Calculated properties

| Crystal | Symmetry | Case | experimental value | Theory | Remark | Ionization energy [eV] |
|---|---|---|---|---|---|---|
| monoclinic InO6Sr2Ta(31-1) surface | C2/m | terminated by O over O and O, from the bulk band edges | - | DFT-r2SCAN | - | 6.78 |
| La3Au3Bi4 | I-43d | (211) surface, ending in Bi over La, from the bulk band edges | - | r2SCAN+rVV10 | - | 4.15 |
| B1 caesium fluoride(100) surface | - | terminated by CsF over CsF, from the bulk band edges | - | DFT-r2SCAN | - | 5.88 |
| tetragonal As4Ga2MgSn(101) surface | I-42m | terminated by Sn over As, from the bulk band edges | - | DFT-HSE06 | - | 5.28 |
| orthorhombic Ba2IrO5(101) surface | Pnma | terminated by 2 O over Ba, from the bulk band edges | - | DFT-HSE06 | - | 5.38 |
| rhombohedral B6Ba6O18SrZr(10-11) surface | R-3 | terminated by Ba over 2 O, from the bulk band edges | - | DFT-HSE06 | - | 4.93 |
| huntite-type samarium iron borate(11-23) surface | - | terminated by O over 2 O, O and Sm, from the bulk band edges | - | r2SCAN+U | 4f levels left out | 7.06 |
| triclinic C4H7N8NaO3(100) surface | P-1 | terminated by H over HON, from the bulk band edges | - | r2SCAN+rVV10 | - | 6.54 |
| LiBeAs | P4/nmm | (001) surface, ending in Li over As, from the bulk band edges | - | DFT-HSE06 | - | 3.39 |
| LaNiO2(O2) | P-1 | (110) surface, ending in O over O and LaNi, from the bulk band edges | - | DFT-HSE06 | - | 6.23 |
| monoclinic Ge3S2Se(10-2) surface | P21/m | terminated by Ge over GeS, from the bulk band edges | - | DFT-HSE06 | - | 4.63 |
| rhombohedral NiO6Sr4(01-12) surface | R-3c | terminated by a half layer of Sr over O, from the bulk band edges | - | DFT-HSE06 | - | 3.02 |
| monoclinic Ga4O8Sn(001) surface | C2/m | terminated by O over Ga, from the bulk band edges | - | DFT-HSE06 | - | 9.22 |
| rhombohedral B2InO6Sc(01-12) surface | R-3 | terminated by a half layer of B2O2 over 2 O, from the bulk band edges | - | DFT-r2SCAN | - | 8.19 |
| tetragonal potassium tetrahydridoborate(110) surface | - | terminated by 2 H over KB, from the bulk band edges | - | DFT-r2SCAN | - | 7.09 |
| monoclinic CuNiO12V4(100) surface | C2 | terminated by 4 O over 2 V and O, from the bulk band edges | - | DFT-HSE06 | - | 9.60 |
| monoclinic LaO12Y7(001) surface | C2/c | terminated by Y4O6 over O, from the bulk band edges | - | DFT-r2SCAN | - | 5.12 |
| NbN | I41md | (103) surface, ending in N over NbN, from the bulk band edges | - | DFT-r2SCAN | - | 3.97 |
| monoclinic ditin trisulfide(100) surface | P21/m | terminated by S over Sn (out of SnS) and SnS, from the bulk band edges | Sn2S3 (Pnma): ionisation energy 4.66 eV (single crystal, XPS valence band edge and secondary electron cutoff) | DFT-HSE06 | - | 5.47 |
| monoclinic lithium manganese sulfate(011) surface | P21/c | terminated by O over Li, O, S and O, from the bulk band edges | - | DFT-HSE06 | - | 7.99 |
| L-antimony(III) oxide fluoride(101) surface | - | terminated by F over Sb, from the bulk band edges | - | DFT-HSE06 | - | 6.01 |
| monoclinic Ca2HfN4Sn(10-1) surface | P2/m | terminated by CaHfN2 over N, from the bulk band edges | - | DFT-r2SCAN | - | 3.70 |
| monoclinic Cl2O7Pr2Ta2(100) surface | C2/m | terminated by Cl (out of OCl) over Pr, O (out of OCl) and O, from the bulk band edges | - | DFT-r2SCAN | 4f levels left out | 8.07 |
| rhombohedral H6HfNa2O6(10-11) surface | R-3 | terminated by H over O and Na, from the bulk band edges | - | DFT-HSE06 | - | 6.18 |